Crystal, Symmetry, Case, Theory, Remark, Result, experimental value
HfS₈V₂Zr, -, 2D sheet, r²SCAN+rVV10, -, work function φ 6.17 eV, -
Nb4AsP3, C2, "Si substituting for P (site 1 of 2), 8.33% Si", r²SCAN, -, a-axis length 4.774 Å; unit-cell parameter b 11.51 Å; lattice parameter c 4.774 Å; avg. dopant–NN distance (6 neighbors) 2.604 Å; ΔV_atom/V_atom 0.371 %, -
ordered Ga₀.₅Al₀.₅N, P3m1, -, LDA, -, calculated largest spacing between adjacent energy levels near the Fermi level 2.600 eV; calculated highest occupied to lowest unoccupied eigenvalue gap 2.600 eV, -
HSi, P3̄m1, "2D sheet, 4 layers", rev-vdW-DF2, -, energy of cleavage 0.21 J m-2, -
SnSi3, P2/m, "(100) surface, 17.1 Å film, hydrogen-capped", HSE06@PBE, -, calculated band gap Eg 0.94 eV, -
LaNb₂O₈Y, P2, -, SevenNet-l3i5 (machine-learned potential), -, elastic-constant Debye temperature TD 436.5 K, -
As₂In₆P₃Sb(101̄0), P31m, 19.5 Å film, r²SCAN+D3(BJ), -, electron affinity 4.10 eV, -
PbFe2TiO6, R3, "neutral Pb interstitial, 40-atom cell, from the pure elements", PBEsol, doubtful, formation energy 3.23 eV, -
CaCu5-type lanthanum pentanickel, -, -, optB86b-vdW, -, cell volume per atom 14.0 Å^3/atom, volume 14.42 Å³/atom (diffraction)
Sb₂Se₃ (antimony selenide), Pnma, "2D sheet, 4 layers", HSE06@PBE, -, electron affinity 4.05 eV, Sb2Se3 (Pnma): electron affinity 4.15 eV
PtPdSi2, Pmc21, "(010) surface, 12.1 Å film", PBEsol, doubtful: it includes the strain energy of another functional's geometry, surface energy 2.24 J m-2, -
GeO₈SiSn₂, Immm, -, HSEsol, doubtful: it includes the strain energy of another functional's geometry, mixing energy relative to SnGeO₄ and SnSiO₄ in the Cmmm structure 3.779 meV/atom, -
YScInN3, P3m1, "neutral In-on-Sc antisite, 24-atom cell", HSE06, -, calculated largest spacing between adjacent energy levels near the Fermi level 2.537 eV; calculated highest occupied to lowest unoccupied eigenvalue gap 2.537 eV, -
1T-titanium diselenide, -, "As-on-Se substitution (AsSe), 1 in 18", rev-vdW-DF2, -, substitutional energy 1.42 eV, -
Si₁₁Sn, R3, "neutral Si vacancy defect (VSi) (site 2 of 7), 24-atom cell", LDA, -, mean radial shift ⟨Δr⟩ of the defect's first neighbours (negative if inward) -0.264 Å; largest host-atom relaxation distance 0.578 Å, -
Ge7Si5, P3m1, "P substituting for Si (site 4 of 5), 1 in 15", PBE, -, substitutional energy 0.30 eV, -
baddeleyite-type TiO2, P21/c, "(001) surface, 12.3 Å film", PBE, doubtful: it includes the strain energy of another functional's geometry, surface energy 0.58 J m-2, "TiO2 (rutile, P42/mnm): mean surface energy 2.2 J/m² (surface enthalpy)"
CoNiSi₃Ti, R3m, "Mo-on-Ti substitution (MoTi), under -1% of biaxial strain in the (0001) plane (on the ordered crystal's own axes), 1 in 4", PBE, -, a-axis length 3.802 Å; lattice parameter c 19.63 Å; avg. dopant–NN distance (10 neighbors) 2.597 Å; ΔV_atom/V_atom -0.418 %, -
MoTaW(100), Fmm2, 7.9 Å film, PBEsol, -, DOS within ~0.2 eV of EF 0.981 states/eV per atom, -
Cd₆SeTe₅(101̄0), P31m, 13.9 Å film, PBEsol, -, calculated band gap Eg 1.15 eV, -
AlInS₃, Cm, -, PBE+D3, -, orientationally averaged effective hole mass (harmonic average) 0.743 m₀, -
BaSb₂(010), C2/m, 7.7 Å film, PBE, -, mean nearest-neighbor separation 3.132 Å; vertical distance between the film's topmost and bottommost nuclei 5.024 Å; shortest interatomic distance d_min 2.862 Å, -
AlC₂CdTi₄, P6̄m2, "neutral Cd vacancy defect (VCd), 32-atom cell", PBEsol, -, DOS within ~0.4 eV of EF 0.560 states/eV per atom, -
ordered Mg₂Si₀.₅Ge₀.₅(101), P4/mmm, 3.6 Å film, HSE03, -, electron affinity 2.54 eV, -